{"compound": "zinc beryllium selenide Zn2BeSe3", "space_group": "P31", "system": "start: r²SCAN", "method": "G0W0@r2SCAN", "minimum over k of Ec(k) − Ev(k) in r2SCAN-based G0W0 [eV]": 3.58, "offset of the smallest direct gap above the band gap in G0W0 starting from r2SCAN [eV]": 0.00}
{"compound": "aluminum selenide Al2Se3", "space_group": "R3m", "method": "r2SCAN+rVV10", "cell volume per atom [Å³/atom]": 23.0, "measured": "Al2Se3 (Cc): volume 24.63 Å³/atom (diffraction)"}
{"compound": "TmFePd6", "space_group": "P4/mmm", "system": "double counting: fixed, bands: pbesol, kelvin: 600", "method": "PBEsol+DMFT at 600 K with a fixed double counting", "remark": "4f levels left out", "magnetic-ion PDOS normalized to the total DOS at the poorer DMFT gap edge (0 when the gap is absent or determined by a wide band) [%]": 0.00}
{"compound": "scandium chromium arsenide ScCr3As3", "space_group": "R3m", "system": "compare: mixture", "method": "BEEF-vdW against the same mixture relaxed again", "BEEF-vdW decomposition energy ΔEd (compound minus competing-phase mixture) [meV/atom]": 164}